{"formula": "calcium manganese antimonide (CaMnSb2)", "sg": "I4/mmm", "xc": "PET-OMat-S (machine-learned potential)", "remark": "not the ground state", "bulk modulus [GPa]": 32}
{"formula": "ordered In0.75Ga0.25P", "sg": "Amm2", "xc": "DFT (LDA)", "volume [Å³/atom]": 24}
{"formula": "lead titanium tin oxide (Pb2TiSnO6)", "sg": "Amm2", "xc": "SevenNet-0 (machine-learned potential)", "energy of formation [eV/atom]": -1.9}
{"formula": "B5N8Sb3", "sg": "Pmm2", "xc": "vdW-DF-cx", "remark": "doubtful: it includes the strain energy of another functional's geometry", "energy of formation [eV/atom]": -0.1}
{"formula": "O4SiTi", "sg": "Cmmm", "case": "-3% equibiaxial strain in (001)", "xc": "rigid-ion Morse (force field)", "energy relative to the unstrained cell [meV/atom]": 26.01, "mean in-plane stress, positive in tension [GPa]": -15.61}
{"formula": "NiCu2Li intermetallic", "sg": "P4/mmm", "xc": "DFT-PBEsol", "energy of formation [eV/atom]": 0.0}
{"formula": "FeZnO2", "sg": "P-6m2", "xc": "vdW-DF-cx", "remark": "not the ground state", "bulk modulus [GPa]": 162}
{"formula": "HfZrO4", "sg": "Pc", "case": "-0.5% biaxial strain in the (001) plane", "xc": "HSE06@PBE", "calculated smallest direct gap [eV]": 6.250}
{"formula": "ordered InSe0.75S0.25", "sg": "P3m1", "case": "-1.5% equibiaxial strain in (0001)", "xc": "PBE+D3(BJ)", "hole mass (harmonic mean over directions) [m_e]": 0.216, "energy relative to the unstrained cell [meV/atom]": 3.844, "mean in-plane stress, positive in tension [GPa]": -1.275}
{"formula": "Ge", "case": "nanosheet", "xc": "DFT-PBEsol", "density of states within about 0.2 eV of the Fermi level [states/eV per atom]": 0.138}
{"formula": "strontium hafnium ruthenium oxide (Sr2HfRuO6)", "sg": "I4/m", "case": "-1% equibiaxial strain in (100)", "xc": "DFT-PBEsol", "net moment [μB/atom]": 0.2}
{"formula": "hafnium zirconium tungsten fluoride (HfZr2WF12)", "sg": "R-3m", "case": "uniaxially strained by -1.5% along [1-100]", "xc": "DFT (LDA)", "volume [Å³/atom]": 16}
{"formula": "C7GeSi7Sn", "sg": "P3m1", "case": "uniaxially strained by +1% along [0001]", "xc": "MACE-MPA-0 (machine-learned potential)", "energy relative to the unstrained cell [meV/atom]": 0.711, "uniaxial stress, positive in tension [GPa]": 1.744}
{"formula": "ordered AlTe0.25Se0.5S0.25", "sg": "P3m1", "case": "-0.75% equibiaxial strain in (0001)", "xc": "PBE0", "calculated smallest direct gap [eV]": 2.781}
{"formula": "ordered Ge0.25Si0.75", "sg": "P2/m", "case": "-0.8% equibiaxial strain in (100)", "xc": "SevenNet-0 (machine-learned potential)", "remark": "without LO-TO splitting", "top optical phonon [cm-1]": 401, "expt.": "Ge0.25Si0.75 (diamond-type random alloy, Fd-3m): highest zone-centre phonon 502 cm⁻¹ (film, 300 K, Raman scattering)"}
{"formula": "BiGeSbTe4", "case": "nanosheet", "xc": "DFT (LDA)", "lowest optical phonon at the zone centre (negative if imaginary) [cm⁻¹]": 32.58}
{"formula": "ordered PbZr0.5Hf0.5O3", "sg": "Pmm2", "xc": "DFT (LDA)", "density [g/cm³]": 9.326, "mean distance to the nearest neighbour [Å]": 2.116, "lattice constant a [Å]": 4.074, "lattice constant b [Å]": 8.151, "lattice constant c [Å]": 4.183, "mean distance from the Hf site to its 5 nearest neighbours [Å]": 2.035}
{"formula": "Co5PdO8", "sg": "R-3m", "xc": "PBE+U", "largest spin moment on one atom [μB]": 2.680}
{"formula": "BaCaHfSnO6", "sg": "F-43m", "xc": "DFT-PBE", "remark": "doubtful: it includes the strain energy of another functional's geometry", "energy of formation [eV/atom]": -2.7}
{"formula": "tantalum oxide (Ta2O5)", "sg": "Pmmn", "case": "+3% equibiaxial strain in (100)", "xc": "DFT-PBEsol", "lattice constant a [Å]": 3.758, "lattice constant b [Å]": 13.40, "lattice constant c [Å]": 3.984, "density [g/cm³]": 7.313, "mean distance to the nearest neighbour [Å]": 1.896, "shortest distance from Ta to its first shell of neighbours [Å]": 1.848, "expt.": "unstrained Ta2O5 (phase not stated): density 7.8 g/cm³"}
{"formula": "ordered Sn0.25Ge0.75Se", "sg": "Pm", "case": "uniaxially strained by +1% along [100]", "xc": "DFT (LDA)", "volume [Å³/atom]": 23}
{"formula": "niobium oxide (NbO2)", "sg": "I41/amd", "xc": "rev-vdW-DF2", "density of states within about 0.2 eV of the Fermi level [states/eV per atom]": 0.248}
{"formula": "titanium molybdenum nitride (TiMoN2)", "sg": "P3m1", "xc": "PET-OMat-S (machine-learned potential)", "lowest optical phonon at the zone centre (negative if imaginary) [cm⁻¹]": 121.4}
{"formula": "CuSnO3", "sg": "R-3", "case": "on the lattice of MnSnO3", "xc": "DFT-PBEsol", "density of states within about 0.2 eV of the Fermi level [states/eV per atom]": 0.886, "largest spin moment on one atom [μB]": 0.554}